According to r2SCAN meta-GGA, orthorhombic Mg2SiO4 (space group Fddd) has a r2SCAN band gap before spin-orbit correction of 4.97 eV. In experiments on Mg2SiO4 (forsterite, Pnma), the band gap is 8.4 eV (single crystal).
At the r2SCAN meta-GGA level, In7AlSb8 (space group F-43m) shows a r2SCAN band gap before spin-orbit correction of 0.35 eV.
According to r2SCAN meta-GGA, Cs2Na12S7 (space group P-3) has a r2SCAN band gap before spin-orbit correction of 2.49 eV.
At the r2SCAN meta-GGA level, monoclinic Au2KCs3As2 (space group Pm) shows a r2SCAN band gap before spin-orbit correction of 1.04 eV.
According to r2SCAN meta-GGA, C4H4O4N2 (space group P21/c) has a r2SCAN band gap before spin-orbit correction of 2.10 eV.
At the r2SCAN meta-GGA level, β-BiI shows a r2SCAN band gap before spin-orbit correction of 1.01 eV. Experimentally, BiI (C2/m) has a band gap of 0.14 eV (ARPES on cleaved).
At the r2SCAN meta-GGA level, K7O2Cl3 (space group I4/mmm) shows a r2SCAN band gap before spin-orbit correction of 1.38 eV.
At the r2SCAN meta-GGA level, trigonal GaZnON (space group P3m1) shows a r2SCAN band gap before spin-orbit correction of 0.06 eV.